DFT results

Sr2LaAlO5 (space group Ima2) / HSE06 / computed smallest direct gap 5.53 eV
Rb2BaSiO4 (space group C2/m), (110) surface / LDA / γ_surf 0.51 J/m2
Au2InBi2(10-14) (space group P6_3/mmc) / r2SCAN+rVV10 / vacuum work function 4.29 eV
Rb2ScAl9C2Se12(100) (space group P-4m2) / r²SCAN (remark: may be polar) / γ_surf 0.78 J/m2
MnP-type nickel monosilicide (space group Pnma) / revTPSS / ρ_calc 6.17 g/cm³ / N(EF) 0.24 per eV per atom; vs experiment: density = 5.92 g/cm³
CaRu2B2 (space group Fddd) / r²SCAN / ΔEf -0.41 eV/atom
Th2GeTe(10-14) (space group R-3m) / r²SCAN / vacuum work function 3.17 eV
NaSc9N9 (space group P4/mmm) / r²SCAN / ΔEf -1.99 eV/atom
Sr2MgCdAs2Se (space group R3m) / r2SCANh / computed bandgap 1.89 eV
FeIr (space group Pm-3m) / r²SCAN / largest atomic magnetic moment 3.35 μ_B / magnetic polarization J 0.00 T / magnitude of the spin polarisation of the Fermi-level density of states 0.00 % / lowest energy among non-FM spin configurations, referenced to FM -138 meV per magnetic atom
KZnF3 (space group P63/mmc) / r²SCAN / average volume per atom 13.7 A^3/atom; vs experiment: KZnF3 (Pm-3m): volume = 13.29 Å³/atom (diffraction)
P4S3 (tetraphosphorus trisulfide) (space group Pnma) / r2SCAN+rVV10 / average volume per atom 24.3 A^3/atom